hybrid DFT (HSE06) predicts that Zn2MgS2Te (space group Imm2) has a computed band gap of 2.09 eV. In the lab, AlP (zinc blende, F-43m) shows a band gap of 2.43 eV (298 K). DD-PBE0 gives AlP (space group P42/mnm) a computed band gap of 2.57 eV. CAM-B3LYP predicts that Al4BP5 (space group I-4m2) has a computed band gap of 4.63 eV. DFT (r2SCAN) predicts that GaAlN2 (space group R3m) has a computed band gap of 3.05 eV. In the lab, unstrained ZnO (zinc blende, F-43m) shows a band gap of 3.27 eV. PBEsol0 gives B3 ZnO (+2.4% uniaxial deformation along [001], cell otherwise fixed) a computed band gap of 2.99 eV. TM gives PbAl4Ni (space group P4/mmm) a computed band gap of 0.00 eV. hybrid DFT (HSE06) predicts that ZnCd3Se3Te (space group Cm) (-1.5% axial strain in the [100] direction) has a computed band gap of 1.38 eV. hybrid DFT (HSE06) gives Cd2RaP2 (space group P-3m1) a computed band gap of 1.20 eV. AM05 gives Ge2Si3 (space group P63/mmc) a computed band gap of 0.00 eV. hybrid DFT (HSE06) gives Pb3SnBa2O6 (space group P1) a computed band gap of 2.34 eV. In the lab, unstrained SiC (6-layer polytype, P63mc) shows a band gap of 3.02 eV (an indirect gap, less the exciton's binding energy, at 4.2 K, by photoluminescence). r²SCAN+D4 predicts that 6H-SiC (space group P63mc) (-0.5% biaxial strain in the (10-10) plane) has a computed band gap of 2.36 eV. HISS+SOC predicts that In3Al3As5Sb (space group Cm) has a computed band gap of 1.41 eV. r²SCAN+SOC gives BaPdZn2 (space group R-3m) (+2.4% biaxial strain in the (0001) plane) a computed band gap of 0.00 eV. LDA (VWN) gives Cu4AgIn (space group Cmmm) a computed band gap of 0.00 eV. hybrid DFT (HSE06) predicts that HgF (space group I4/mmm) has a computed band gap of 2.00 eV. hybrid DFT (HSE06) gives Cu4AlTa (space group F-43m) a computed band gap of 0.00 eV.